Simulation summary

Compound & Space group & Case & Theory & Remark & Result & measured \\
\hline
As$_{2}$BaO$_{8}$Pt & P$\bar{3}$ & - & GGA-PBEsol & - & calculated widest gap near the Fermi level 2.387 eV; calculated gap between filled and empty levels 2.387 eV & - \\
Fe$_{2}$K$_{3}$NaO$_{8}$ & P$\bar{3}$m1 & Rh$_{\mathrm{Fe}}$, 1 out of 6 & r2SCAN meta-GGA & - & calculated widest gap near the Fermi level 0.734 eV; calculated gap between filled and empty levels 0.000 eV & - \\
orthorhombic HBiSe$_{2}$O$_{6}$ & Cmc2$_{1}$, #36 & - & optB86b-vdW & - & calculated widest gap near the Fermi level 3.451 eV; calculated gap between filled and empty levels 3.451 eV & - \\
ilmenite-type GeO$_{3}$Zn & - & Co$_{\mathrm{Zn}}$, Co doping level: 12.5% & r2SCAN+rVV10 & - & calculated widest gap near the Fermi level 1.701 eV; calculated gap between filled and empty levels 1.701 eV & - \\
MgPbSe$_{3}$Sn & P3m1 & Bi$_{\mathrm{Sn}}$, 1 out of 4 & r2SCAN meta-GGA & - & calculated widest gap near the Fermi level 0.230 eV; calculated gap between filled and empty levels 0.000 eV & - \\
Br$_{2}$I$_{2}$Zr & C2/c & neutral v$_{\mathrm{Zr}}$, 30-atom host supercell & M11 & doubtful & calculated widest gap near the Fermi level 5.705 eV & - \\
eulytite (Bi$_{4}$O$_{12}$Si$_{3}$) & - & Te$_{\mathrm{Bi}}$, 1 out of 8 & r2SCAN meta-GGA & - & calculated widest gap near the Fermi level 3.402 eV; calculated gap between filled and empty levels 0.000 eV & undoped Bi4O12Si3 (I-43d): optical gap 4.35 eV (single crystal, transmission cut-off wavelength) \\
CuS$_{2}$Y & Pnma & Se$_{\mathrm{S}}$ (4-fold site), 1 out of 16 & DD-PBE0 & - & calculated widest gap near the Fermi level 2.443 eV; calculated gap between filled and empty levels 2.443 eV & - \\
As$_{4}$Ga$_{4}$In$_{3}$P$_{3}$ & R3m & neutral In$_{\mathrm{Ga}}$ (site 4 of 4), 42-atom host supercell & r2SCANh & - & calculated widest gap near the Fermi level 0.801 eV; calculated gap between filled and empty levels 0.801 eV & - \\
Bi$_{2}$PbPo$_{4}$ & R$\bar{3}$m & - & HSE06 hybrid DFT & - & calculated widest gap near the Fermi level 0.276 eV; calculated gap between filled and empty levels 0.276 eV & - \\
O$_{4}$Ra$_{2}$Zr & I4/mmm & neutral v$_{\mathrm{Zr}}$, 35-atom host supercell & HSE06 hybrid DFT & - & calculated widest gap near the Fermi level 3.163 eV; calculated gap between filled and empty levels 0.000 eV; net spin moment of the cell 4 μB; largest spin moment on one atom 0.719 μB & - \\
Al$_{2}$Cu$_{2}$S$_{3}$Te & C2 & - & HSE06 hybrid DFT & - & calculated widest gap near the Fermi level 2.405 eV; calculated gap between filled and empty levels 2.405 eV & - \\
IrO$_{6}$Sr$_{3}$ & P2$_{1}$/c & neutral v$_{\mathrm{O}}$ (site 1 of 3), 40-atom host supercell & HSE12 & not the ground state & calculated widest gap near the Fermi level 0.945 eV; calculated gap between filled and empty levels 0.945 eV; net spin moment of the cell 10 μB; largest spin moment on one atom 1.501 μB & - \\
GeN$_{2}$OTi & Cc & Si$_{\mathrm{Ge}}$, 1 out of 6 & r2SCAN meta-GGA & - & calculated widest gap near the Fermi level 2.932 eV; calculated gap between filled and empty levels 2.932 eV & - \\
Ba$_{2}$BiO$_{6}$Sc & R$\bar{3}$ & neutral Li$_{\mathrm{i}}$, 30-atom host supercell & HSE06 hybrid DFT & doubtful & calculated widest gap near the Fermi level 2.019 eV; net spin moment of the cell 1 μB & - \\
CdSiP2 & I-42d & Sb substituting for Si, 1 in 8 & GGA-PBEsol & - & calculated widest gap near the Fermi level 0.960 eV; calculated gap between filled and empty levels 0.000 eV & undoped CdSiP2 (chalcopyrite, I-42d): band gap 2.34 eV (single crystal, 300 K, optical absorption edge) \\
As$_{2}$Ge$_{2}$Te$_{5}$ & P$\bar{3}$m1 & W$_{\mathrm{As}}$, 1 out of 8 & r2SCAN50 & - & calculated widest gap near the Fermi level 1.786 eV; calculated gap between filled and empty levels 1.786 eV; net spin moment of the cell 3 μB; largest spin moment on one atom 2.246 μB & - \\
ferroelectric LiNbO3 & R3c & K substituting for Li, 1 in 8 & r2SCAN0 & - & calculated widest gap near the Fermi level 5.762 eV; calculated gap between filled and empty levels 5.762 eV & undoped LiNbO3 (R3c): band gap 4.19 eV (ultraviolet reflectivity) \\
F$_{2}$MnO$_{8}$P$_{2}$V & P$\bar{1}$ & neutral Mn$_{\mathrm{P}}$, 28-atom host supercell & r2SCAN+rVV10 & - & calculated widest gap near the Fermi level 0.604 eV; calculated gap between filled and empty levels 0.604 eV & - \\
GeSi$_{3}$ & P3m1 & - & HSE06 hybrid DFT & - & calculated widest gap near the Fermi level 0.957 eV; calculated gap between filled and empty levels 0.957 eV & - \\
AsAu$_{2}$Ba$_{4}$P & P2/m & S$_{\mathrm{P}}$, 1 out of 4 & GGA-PBEsol & - & calculated widest gap near the Fermi level 0.486 eV; calculated gap between filled and empty levels 0.000 eV & - \\
GeCu2O4 & Fddd & Mo substituting for Ge, 1 in 4 & revPBE0 & - & calculated widest gap near the Fermi level 1.998 eV; calculated gap between filled and empty levels 0.798 eV; net spin moment of the cell 0.000 μB; largest spin moment on one atom 0.735 μB & - \\
chalcopyrite ZnGeP2 & I-42d & - & DD-RSH-CAM & - & calculated widest gap near the Fermi level 1.841 eV; calculated gap between filled and empty levels 1.841 eV & band gap 2.05 eV (experimental pseudodirect gap quoted from Landolt-Börnstein) \\
MgO$_{3}$V & Cmcm & - & PBEsol+U & doubtful & calculated widest gap near the Fermi level 2.571 eV & - \\